Calculated properties

- HfNiGe in F-43m, cubic: LAK enthalpy of formation -0.69 eV atom⁻¹
- CsNiCl3-type cesium cadmium bromide: HSE06@PBE calculated minimum direct energy gap 3.960 eV; vs measured: optical gap = 4.1 eV (experimental value quoted from earlier work)
- TiIn in P4/mmm, tetragonal, [100] axis strained by +1.5%, remaining dimensions unchanged: WC density of states within about 0.2 eV of the Fermi energy 0.800 states/eV per atom, average band velocity magnitude at EF 3.680 10⁵ m/s
- LaY in P-6m2, hexagonal, at p = 4 GPa: DFT-PBE atomic volume 31.5 Å^3/atom
- TiPd2Zn in P4/mmm, tetragonal: DFT-PBEsol enthalpy of formation -0.57 eV atom⁻¹
- AlCu in P4/mmm, tetragonal: DFT-PBE lattice parameter a 2.862 Å, lattice constant c 3.288 Å, density 5.583 g/cm³, ⟨dNN⟩ 2.607 Å, shortest center-to-vertex distance in the Cu coordination polyhedron 2.607 Å, d_max from Cu to its first coordination shell 2.862 Å; vs measured: AlCu (η, C2/m): density = 5.31 g/cm³
- NaYPd10 in P6/mmm: DFT-PBEsol enthalpy of formation -0.22 eV atom⁻¹
- Ba3TaHf2O9 in P4/mmm, tetragonal, in the unit cell of Ba3TaTi2O9: DFT-PBE calculated energy band gap 0.00 eV
- Ga5AlSb6 in Cm, monoclinic: DFT-r2SCAN atomic volume 29.0 Å^3/atom
- PtNiCu3 in P3m1, on the lattice of PtNiAl3: DFT-PBEsol (remark: doubtful) density of states within about 0.2 eV of the Fermi energy 0.800 states/eV per atom
- Pd2Ge in P6_3/mmc, hexagonal: DFT-r2SCAN density 10.56 g/cm³, ⟨dNN⟩ 2.591 Å, lattice parameter a 4.276 Å, lattice constant c 5.671 Å, ⟨d⟩ from the Ge site to its 3 NNs 2.469 Å; vs measured: Pd2Ge (Fe2P type, P-62m): density = 10.69 g/cm³ (X-ray density)
- SiO2 in C2/c, -0.8% uniaxial strain along [001]: HSE06@PBE calculated energy band gap 7.53 eV; vs measured: unstrained SiO2 (phase not stated): band gap = 9.0 eV (indirect)
- willemite-II silicon nitride: PET-OMAD-S (machine-learned potential) atomic volume 9.6 Å^3/atom; vs measured: Si3N4 (P63/m): volume = 10.39 Å³/atom (150 K, diffraction)
- Mg3Zn5Te8 in Pm: MACE-MPA-0 (machine-learned potential) bulk modulus B0 42 GPa
- MgCO3 in Pnma: DFT-PBE density 2.820 g/cm³, ⟨dNN⟩ 1.457 Å, lattice parameter a 5.928 Å, lattice constant b 7.644 Å, lattice constant c 4.383 Å, ⟨d⟩ from the Mg site to its 6 NNs 2.130 Å; vs measured: MgCO3 (magnesite, R-3c): density = 3 g/cm³ (288 to 293 K)
- barium aluminum tantalate in P4/mmm, tetragonal: DFT-PBE elastic constant C33 211.6 GPa, elastic constant C44 118.2 GPa, νH 0.226, longitudinal wave velocity of the polycrystalline aggregate 6.362 km s⁻¹, shear sound speed (polycrystalline) 3.786 km s⁻¹, Debye temperature from elastic wave velocities 528.7 K
- WSnS3Te in P3m1, trigonal: PBE+D3(BJ) enthalpy of formation -0.34 eV atom⁻¹
- Zn4S3Se in P3m1, trigonal: DFT-PBEsol directional harmonic mean hole mass ⟨1/mh*⟩⁻¹ 0.367 m_0
- Ti4CN3 in Cmmm: DFT-PBE lattice parameter a 6.039 Å, lattice constant b 8.547 Å, lattice constant c 3.017 Å, density 5.236 g/cm³, ⟨dNN⟩ 2.125 Å, shortest center-to-vertex distance in the C coordination polyhedron 2.114 Å
- GeSi9 in Cm, monoclinic, -1% axial strain in the [010] direction: DFT-PBEsol me* 0.26 m_0
- copper germanide in P-6m2, hexagonal, (0001) plane strained biaxially by -0.75%: DFT-PBE (remark: doubtful) elastic strain energy 0.931 meV per atom
- YSc4N5 in Immm, -1% biaxial strain in the (100) plane: DFT-PBE d_max from Sc to its first coordination shell 2.330 Å, ε⊥ (normal to the (100) plane) 0.471 %
- Hf3ZrSe8 in Pmm2: DFT-PBE (remark: doubtful: it includes the strain energy of another functional's geometry) enthalpy of formation -1.04 eV atom⁻¹
- SnSi5 in P3m1, trigonal, (0001) plane strained biaxially by -1.2%: TPSS elastic strain energy 3.646 meV per atom, mean in-plane stress (negative in compression) -2.078 GPa